Computed values

PbMg4SeTe4 [No. 139] by PET-MAD-S 1.6 (machine-learned potential) -> V/N 27.0 Å3/atom
TaRuIrAl [No. 47] by DFT (LDA) -> V/N 14.4 Å3/atom
Hg2SnGeP4 [No. 82] by WC -> V/N 23.7 Å3/atom
SiC (silicon carbide) [No. 65] by PET-OMat-S+D3(BJ) (machine-learned potential) -> V/N 14.5 Å3/atom; vs experimental value: SiC (R3m): volume = 10.33 Å³/atom (diffraction)
Sr2CaInN [No. 123] by MS-PBEl -> V/N 28.6 Å3/atom
GaB [No. 160] by MS-PBEl -> V/N 12.2 Å3/atom
SnHgS2 [No. 164] by vdW-DF3-opt2 -> V/N 25.7 Å3/atom
NiNbVO6 [No. 1] by DFT-PBEsol -> V/N 11.2 Å3/atom
InNbO3 [No. 99] by DFT-PBEsol (remark: doubtful: it relaxed to a cell whose proportions differ from the given one's by over 8%) -> V/N 15.1 Å3/atom
BaFe2PAs [No. 107] by DFT-r2SCAN -> V/N 18.6 Å3/atom
Ta2NbSi2 [No. 127] by MS-PBEl -> V/N 15.7 Å3/atom
GaS (gallium(II) sulfide) [No. 166] by PBEsol+D3(BJ) -> V/N 20.6 Å3/atom; vs experimental value: GaS (P63/mmc): volume = 21.57 Å³/atom (diffraction)
TiSnS4 [No. 164], +1.5% (0001) biaxial strain by MACE-MPA-0+D3(BJ) (machine-learned potential) -> V/N 20.7 Å3/atom
MgHgSe2 [I-42d] by DFT-r2SCAN -> V/N 27.8 Å3/atom
SrLaAuSTe2 [Cmcm], -0.8% biaxial strain in the (001) plane by PET-OMat-S (machine-learned potential) -> V/N 29.2 Å3/atom
HfZrCN [No. 31] by DFT-PBEsol -> V/N 12.6 Å3/atom
hexagonal lithium peroxide, +1.6% (0001) biaxial strain by PET-OMat-S (machine-learned potential) -> V/N 8.5 Å3/atom; vs experimental value: unstrained LiO (P63/mmc): volume = 8.37 Å³/atom (diffraction)
CuGePO [No. 160] by SevenNet-0 (machine-learned potential) -> V/N 15.5 Å3/atom
Ba2IrAgN [No. 123] by DFT (LDA) -> V/N 23.7 Å3/atom
Sc2RhZn [No. 123] by DFT-r2SCAN -> V/N 17.5 Å3/atom
Zr3Ge3N8 [No. 166] by PET-MAD-S 1.6 (machine-learned potential) -> V/N 11.8 Å3/atom
cubic elpasolite Cs2KInCl6 by WC -> V/N 32.5 Å3/atom
Mo4STe7 [P3m1], -1% uniaxial strain along [0001] by r2SCAN+rVV10 -> V/N 24.4 Å3/atom
IrAg7 [No. 225] by rMS-RPBEl -> V/N 16.6 Å3/atom
Cd3Zn4Te7 [R3m] by Stillinger-Weber (force field) -> V/N 30.6 Å3/atom
Mg2AgInSe4 [No. 121], +0.75% (100) biaxial strain by DFT-r2SCAN -> V/N 27.3 Å3/atom
InGaS3 [No. 36] by HSE06+D3 -> V/N 22.5 Å3/atom
zircon-type scandium vanadate [No. 141] by DFT-r2SCAN -> V/N 11.8 Å3/atom; vs experimental value: volume = 11.72 Å³/atom (diffraction)
1T-niobium disulfide by HSE06+D3(BJ) -> V/N 17.7 Å3/atom
2H delafossite cuprous aluminate by PET-OMAD-S (machine-learned potential) -> V/N 9.9 Å3/atom; vs experimental value: volume = 9.99 Å³/atom (diffraction)
Pd (palladium) [No. 166] by optPBE-vdW -> V/N 15.5 Å3/atom; vs experimental value: Pd (Fm-3m): volume = 14.71 Å³/atom (diffraction)
BaAl2SiSe6 [P1], +2.4% biaxial strain in the (010) plane by DFT-PBEsol -> V/N 26.6 Å3/atom